Computed values

1. Mo₂S₂SeTe (space group P3m1, trigonal), uniaxial strain ε = -2% along [0001]: DFT (PBEsol) computed smallest valence-to-conduction band gap at the same k-point 0.528 eV
2. Mg₃Zn₃In₄N₈ (space group C2, monoclinic): PBE0 computed smallest valence-to-conduction band gap at the same k-point 1.704 eV
3. BaSr2MgGe2O8 (space group P-3m1), on the lattice of BaSr2MgSi2O8: r2SCAN meta-GGA computed smallest valence-to-conduction band gap at the same k-point 4.980 eV
4. MgZn4O5 (space group P3m1), P3m1 order with 10% unlike pairs: mBJ computed smallest valence-to-conduction band gap at the same k-point 2.707 eV; vs observed: Zn0.8Mg0.2O (alloy, Fm-3m): smallest direct gap = 4.73 eV (film, abstract says band gap)